Calculations on RbAsCl$_{3}$F (space group P1, No. 1) with PBEsol yield a calculated bandgap of 3.54 eV.

Calculations on TaIr$_{2}$ intermetallic (space group P2/m, No. 10) with HSE06 yield a calculated bandgap of 0.00 eV.

Calculations on AuLiMoO4 (space group I-4) with DD-r²SCANH yield a calculated bandgap of 3.78 eV.

With HSE06, we obtain for Hf2CN (space group P4/nmm) a calculated bandgap of 0.00 eV.

With rVV10, we obtain for Ge$_{3}$S$_{5}$Se (space group Cm, No. 8) (remark: doubtful: the gap is so narrow that the bands may be crossed or inverted) a calculated bandgap of 0.09 eV.

Calculations on Pd$_{2}$In$_{3}$ intermetallic (space group P-3m1, No. 164) (+2.4% uniaxial strain parallel to [0001]) with BLYP yield a calculated bandgap of 0.00 eV.

With PBEsol, we obtain for B$_{3}$N$_{2}$P (space group I-4m2, No. 119) (-0.8% uniaxial strain parallel to [110]) a calculated bandgap of 0.95 eV.

Calculations on magnesium tin phosphide (MgSnP$_{2}$) (space group I-42d, No. 122) with r²SCAN yield a calculated bandgap of 1.76 eV.

With PBEsol+DMFT, we obtain for WRu$_{2}$Cu intermetallic (space group Fm-3m, No. 225) a calculated bandgap of 0.00 eV.

Calculations on barium zinc sulfide (BaZnS$_{2}$) (space group R-3m, No. 166) with RS-DDH yield a calculated bandgap of 4.58 eV.

With HSE12, we obtain for CrIrSe (space group Cmcm) (on the lattice of CrIrTe) a calculated bandgap of 0.00 eV.

Calculations on Mg$_{2}$CdS$_{2}$Se (space group R3m, No. 160) with HISS yield a calculated bandgap of 3.03 eV.

With LDA, we obtain for scandium gallium nitride (ScGa$_{2}$N$_{3}$) (space group Immm, No. 71) (at the lattice parameters of ScIn$_{2}$N$_{3}$) a calculated bandgap of 0.34 eV.

With HSE12s, we obtain for potassium strontium tin telluride (K$_{2}$SrSnTe$_{4}$) (space group I-42m, No. 121) a calculated bandgap of 1.79 eV.

With HSE06, we obtain for W2NbCN2 (space group Imm2) (on the lattice of Ta2NbCN2) a calculated bandgap of 0.00 eV.

Calculations on cadmium mercury sulfide (Cd$_{3}$Hg$_{2}$S$_{5}$) (space group R3m, No. 160) with HSE06 yield a calculated bandgap of 1.14 eV.

Calculations on strontium oxide (Sr$_{4}$O$_{3}$) (space group P-43m, No. 215) (at the lattice parameters of Ba$_{4}$O$_{3}$) with BEEF-vdW yield a calculated bandgap of 0.16 eV.

With HSE06, we obtain for MoSiN2 (space group P3m1) (on the lattice of MoAlN2) a calculated bandgap of 0.00 eV.

With HSE06, we obtain for AlIn$_{2}$BN$_{4}$ (space group Amm2, No. 38) a calculated bandgap of 1.71 eV.

With MGGAC, we obtain for GaBP$_{2}$ (space group P-4m2, No. 115) a calculated bandgap of 1.26 eV.

With LDA, we obtain for AuC2N3 (space group Cmcm) (+2.4% biaxial strain in the (001) plane) a calculated bandgap of 2.50 eV.

Measurements on ZnSe (P63mc) find a band gap of 2.83 eV (wurtzite). With GW (G0W0 from HSE06), we obtain for wurtzite ZnSe (space group P63mc) a calculated bandgap of 2.97 eV.

As measured, Sb2Te3 (R-3m) has a band gap of 0.2 eV (layered quintuple-layer structure, scanning tunneling spectroscopy). With HSE06+D3(BJ), we obtain for rhombohedral Sb$_{2}$Te$_{3}$ a calculated bandgap of 0.19 eV.

Calculations on LaIrCuZn (space group R3m) with r²SCAN yield a calculated bandgap of 0.00 eV.